compound; space group; case; theory; remark; result; lab value
Ca4Pt8Al5GaSi2; Cmm2, #35; widely separated impurity pair; HSE; -; N(E) within ~0.4 eV of E_F 0.374 states/eV per atom; -
YCo4Al; P-6m2, #187; -; r²SCAN; -; "cell parameter a 5.040 Å; unit cell dimension c 3.890 Å"; -
Pd4Pt2Ge3; Amm2, #38; -; LDA; doubtful: the cell and its end members may not have kept one structure; mixing enthalpy with respect to P-62m Pt2Ge and P-62m Pd2Ge -24.47 meV per atom; -
Co4ZnGa3(10-10) slab; R-3m, #166; 3.5-Å-thick slab; GGA-PBEsol; -; workfunction 4.27 eV; -
Ce6Ge3Br4Cl2; C2/m, #12; -; rev-vdW-DF2+SOC; -; computed E_gap 0.00 eV; -
CuSiO3; Pmma, #51; -; PBEsol+SOC; not the ground state; "computed largest eigenvalue gap in the neighborhood of the Fermi level 1.584 eV; computed HOMO-LUMO energy gap ΔE_HL 0.312 eV"; CuSiO3 (dehydrated dioptase, R-3): band gap = 3.52 eV (powder, 300 K, UV-VIS reflectance)
Au4Ag2Cd3; C2/m, #12; -; LDA; -; N(E) within ~0.4 eV of E_F 0.320 states/eV per atom; -
ordered Ga0.75Al0.25N; Cm, #8; -; GGA-PBEsol; -; volume per atom 11.1 A^3/atom; -
NbNi2; I4/mmm, #139; neutral point defect Ni_Nb, Ni-rich environment, 27 atoms per supercell; MACE-MPA-0 (machine-learned potential); -; defect formation enthalpy ΔH_f 0.58 eV; -
GaAl2P3; Cmc21; (110) surface, 7.6 Å film; GGA-PBEsol; -; surface energy 0.87 J m-2; -
Ba4SbBiO; I4mm, #107; point defect Te_Sb, substituted fraction x = 1/5; GGA-PBEsol; doubtful; energy of substitution -0.71 eV; -
Ta3NbCr4B8; Cm; -; GGA-PBEsol; -; "N(E) within ~0.4 eV of E_F 0.539 states/eV per atom; mixing enthalpy with respect to Amm2 NbCrB2 and Amm2 TaCrB2 -0.430 meV per atom"; -
AlB2-type CrB2(10-11) slab; -; 5.8-Å-thick slab; GGA-PBEsol; -; workfunction 5.10 eV; CrB2 (P6/mmm): work function = 3.18 eV
Sr2CuGa; R3m; (11-20) surface, 6.5 Å film; HSE; -; N(E) within ~0.2 eV of E_F 0.646 states/eV per atom; -
NiV2S4(010) slab; C2/m, #12; 7.9-Å-thick slab; r²SCAN; -; N(E) within ~0.2 eV of E_F 0.679 states/eV per atom; -
Ba7YAu2Ga2; Imma, #74; widely separated impurity pair; r²SCAN; -; N(E) within ~0.4 eV of E_F 0.902 states/eV per atom; -